r2SCAN predicts that CaAg₆Sn₂ (P4/mmm, No. 123) has a volume per atom of 21.5 Å³/atom.
r2SCAN+D3(BJ) predicts that ZrTiS₄ (P2/m, No. 10) has a volume per atom of 20.9 Å³/atom.
PBEsol predicts that CuInGa₄Se₈ (P4̄2m, No. 111) has a volume per atom of 24.1 Å³/atom.
Experiment gives InN (P63mc) at ambient pressure a volume of 15.39 Å³/atom (diffraction). GFN1-xTB (tight binding) gives InN (F4̄3m, No. 216) (at 15 GPa) a volume per atom of 15.2 Å³/atom.